Experimentally, AuCu (P4/mmm) has a volume of 14.39 Å³/atom (diffraction). Within DFT-PBEsol, AuCu I is found to have a volume per atom of 14 Å^3/atom.
InCu₇O₄ in P2/m was studied in HSEsol, where its calculated direct gap Eg,dir equals 1.638 eV.
Within DFT-PBE, a 2D sheet of MnGa₂S₄ (manganese thiogallate) (biaxial in-plane strain ε = +2.25%) is found to have an average nearest-neighbor distance of 2.365 Å, a distance between the outermost atomic planes of 9.017 Å, a shortest Mn–X distance (X in the first shell) of 2.329 Å and a distance from manganese to the furthest atom in its first coordination sphere of 2.439 Å.
CaPbSn₂Se₆ in P4/mmm was studied in DFT-r2SCAN, where its DOS within ~0.2 eV of EF equals 0.405 states/eV per atom.
Within DFT-PBE, LaYAl2O6 in R32 (remark: without LO-TO splitting) is found to have a highest optical phonon frequency at Γ of 729 cm-1.
Within PET-OMat-S (machine-learned potential), Hg₄P in R3̄m (remark: doubtful: it relaxed to a cell whose proportions differ from the given one's by over 8%) is found to have a lowest ω_opt(Γ) (< 0 if imaginary) of -71.58 cm-1.
Cs₂Sc₂Co₂O₇ in C2/m was studied in DFT-r2SCAN, where its maximum site-projected spin moment equals 2.870 Bohr magnetons.
Na₃Cu₅O₄ in Cm ((001) biaxial strain, ε = -0.8%) was studied in DFT-PBEsol, where its a-axis length equals 5.682 Å, its unit-cell edge length b equals 5.993 Å, its unit-cell edge length c equals 9.624 Å, its volumetric mass density equals 4.586 g cm⁻³, its average nearest-neighbor distance equals 1.938 Å and its shortest O–X distance (X in the first shell) equals 1.781 Å.
Within CHGNet 0.3.0 (machine-learned potential), Li2MnF5 in C2/c (-1% uniaxial strain along [010]) (remark: not the ground state) is found to have a strain energy per atom of 0.154 meV/atom and a uniaxial stress (+ tensile, − compressive) of -0.440 GPa.
Within DFT-HSE06, ordered In₀.₇₅Ga₀.₂₅N in P3m1 (uniaxial strain ε = +0.8% along [0001]) is found to have a calculated electronic band gap of 0.8 eV.
Within DFT-PBEsol, YSc₆InN₈ in C2/m ((001) biaxial strain, ε = +1.5%) is found to have an a-axis length of 10.34 Å, a unit-cell edge length b of 4.631 Å, a unit-cell edge length c of 9.022 Å, a volumetric mass density of 5.045 g cm⁻³, an average nearest-neighbor distance of 2.233 Å and a shortest Y–X distance (X in the first shell) of 2.279 Å.
Ti₃HfCN₃ in R3m ((0001) biaxial strain, ε = -1%) was studied in PET-OMat-S (machine-learned potential), where its strain energy per atom equals 3.213 meV/atom and its direction-averaged in-plane stress σip (positive for tension) equals -5.061 GPa.